Simulation summary

Within WC, hexagonal Zr₂Al₃C₄ (space group P6₃/mmc) (+3% shear, axes [0001] and [112̄0]) is found to have a theoretical bandgap of 0.0 eV. Within r²SCAN, monoclinic CSi₇ (space group Pm) is found to have a volume per atom of 17 Å³/atom. tetragonal BaRu₂Bi₂ (space group I4/mmm) was studied in LDA, where its average DOS within approximately ±0.2 eV of the Fermi level equals 0.413 states/eV per atom. Within GGA-PBEsol, Al6P5As (space group P3m1) (at 3 GPa) is found to have a cell length a of 3.848 Å, a unit cell dimension c of 18.84 Å, a mass per unit volume of 2.691 g/cc, an average distance from each atom to its closest neighbor of 2.347 Å, a shortest P–X distance (X in the first shell) of 2.341 Å and a longest P bond length in the first coordination shell of 2.351 Å. half-Heusler HfPtGe (space group F-43m) was studied in rSCAN (remark: without LO-TO splitting), where its highest phonon wavenumber at q = 0 (without LO–TO splitting) equals 182 cm^-1. Within GGA-PBEsol, orthorhombic HfZrNb₂O₈ (space group Pmm2) (remark: doubtful) is found to have an average DOS within approximately ±0.4 eV of the Fermi level of 0.514 states/eV per atom. Within GGA-PBEsol, rhombohedral Cd₂SSe (space group R3m) (+3% equibiaxial strain in (0001), other strain components zero) is found to have a theoretical bandgap of 0.5 eV. Within LDA (VWN), tetragonal Ga₂AsBi (space group P4̄m2) (1.5 GPa) is found to have an average DOS within approximately ±0.2 eV of the Fermi level of 0.417 states/eV per atom and a ⟨vF⟩ of 9.753 10⁵ m/s. orthorhombic potassium monofluorophosphate (space group Pnma) (under uniaxial strain of +1.2% in the [100] direction) was studied in r²SCAN, where its volume per atom equals 16 Å³/atom. As measured, unstrained K2PO3F (Pnma) has a volume of 16.29 Å³/atom (diffraction). tetragonal TaWTe₈ (space group P422) (under uniaxial strain of -1% in the [001] direction) was studied in SevenNet-0 (machine-learned potential) (remark: doubtful: it relaxed to a cell whose proportions differ from the given one's by over 8%), where its strain energy per atom equals 0.179 meV/atom and its uniaxial stress (tension positive) equals -0.173 GPa. Within revPBE, hcp Mg (space group P63/mmc) (started as hcp) is found to have an average DOS within approximately ±0.2 eV of the Fermi level of 0.425 states/eV per atom. cubic PtAu₃ (space group Pm3̄m) (same cell size and shape as Ru₃Pt) was studied in rev-vdW-DF2, where its longitudinal wave speed cL in a polycrystal equals 4.973 km s⁻¹, its speed of sound (shear waves, polycrystal) equals 1.755 km s⁻¹ and its θD^el equals 246.7 K. Within GGA-PBEsol, monoclinic Sn₂GeSi₃N₈ (space group Pm) (+2.25% equibiaxial strain in (001), other strain components zero) is found to have a theoretical Eg^dir of 1.796 eV. Within GGA-PBE, rhombohedral ScGa₂AlO₆ (space group R3) (-0.75% biaxial strain parallel to (0001)) is found to have a directional harmonic mean hole mass ⟨1/mh*⟩⁻¹ of 2.087 m₀. monoclinic Ti₅SnN₆ (space group C2/m) (+1.5% biaxial strain parallel to (001)) was studied in GGA-PBE, where its cell length a equals 16.10 Å, its b equals 3.096 Å, its unit cell dimension c equals 5.355 Å, its mass per unit volume equals 5.864 g/cc, its average distance from each atom to its closest neighbor equals 2.145 Å and its shortest Ti–X distance (X in the first shell) equals 2.100 Å. Mn3Co3Pt2 (space group P4mm) (+2% biaxial strain in the (001) plane) was studied in r²SCAN (remark: not the ground state; doubtful), where its strain energy per atom equals 3.478 meV/atom. tetragonal MoGeSi (space group P4/mmm) was studied in r²SCAN, where its average DOS within approximately ±0.2 eV of the Fermi level equals 0.103 states/eV per atom. monoclinic Zn₂Al₃InSe₈ (space group C2) was studied in HSE06@PBE, where its theoretical Eg^dir equals 2.675 eV. Ti4CN3 (space group P4/mmm) was studied in GGA-PBEsol, where its theoretical bandgap equals 0.0 eV. Within GGA-PBE, Hf3Co4Ni2Si6 (space group F222) is found to have an average DOS within approximately ±0.4 eV of the Fermi level of 0.628 states/eV per atom. orthorhombic Ta₂TiNbO₈ (space group Imm2) was studied in PET-OMat-S (machine-learned potential), where its volume per atom equals 12 Å³/atom. Within PET-MAD-S 1.6 (machine-learned potential), rhombohedral Ti₂VTa₂C₅ (space group R3̄m) (+1.5% equibiaxial strain in (0001), other strain components zero) is found to have a strain energy per atom of 7.785 meV/atom and a mean biaxial stress (tension positive) of 7.833 GPa. Within r²SCAN, rhombohedral silver sulfide bromide (space group R3) is found to have a wavenumber of the lowest-lying optical phonon at the Brillouin zone centre (negative if imaginary) of 42.14 cm^-1. Within PBEsol0, trigonal Al₃As₂Sb (space group P3m1) is found to have a theoretical bandgap of 1.9 eV. Within r²SCAN, trigonal Ta₆CN₂ (space group P312) is found to have an average DOS within approximately ±0.2 eV of the Fermi level of 0.281 states/eV per atom. hexagonal LaPd₅ (space group P6/mmm) was studied in GGA-PBE, where its average DOS within approximately ±0.2 eV of the Fermi level equals 0.876 states/eV per atom. Within GGA-PBEsol, trigonal Cd₂Pb₂S₃Se (space group P3m1) is found to have a directional harmonic mean hole mass ⟨1/mh*⟩⁻¹ of 0.849 m₀. Within HSE06@PBE, zinc oxide (same cell size and shape as MgO) is found to have a theoretical Eg^dir of 2.620 eV. When unstrained ZnO (P63mc) is measured, the band gap is 3.4 eV. FePdNi2 (space group R3m) was studied in EAM (force field), where its wavenumber of the lowest-lying optical phonon at the Brillouin zone centre (negative if imaginary) equals 70.98 cm^-1. Within r2SCAN+rVV10, 1T-TaSe2 (space group P-3m1) is found to have an average DOS within approximately ±0.2 eV of the Fermi level of 0.512 states/eV per atom, a ⟨vF⟩ of 5.253 10⁵ m/s, a modulus of rigidity (Hill average) of 29.84 GPa, an isotropic Young's modulus in the Voigt–Reuss–Hill (VRH) scheme of 72.57 GPa, an energy relative to the 2H phase of 17.89 meV/atom and a ν_VRH of 0.216. trigonal W₄S₇Te (space group P3m1) (under uniaxial strain of -1.5% in the [112̄0] direction) was studied in GFN1-xTB (tight binding) (remark: doubtful), where its average electron effective mass equals 0.88 m₀. A two-dimensional (2D) nanosheet of WVS₄ (-1.5% equibiaxial in-plane strain) was studied in PET-OMat-S (machine-learned potential), where its strain energy per atom equals 6.687 meV/atom and its avg. in-plane σ2D (tension > 0) equals -2.449 N/m.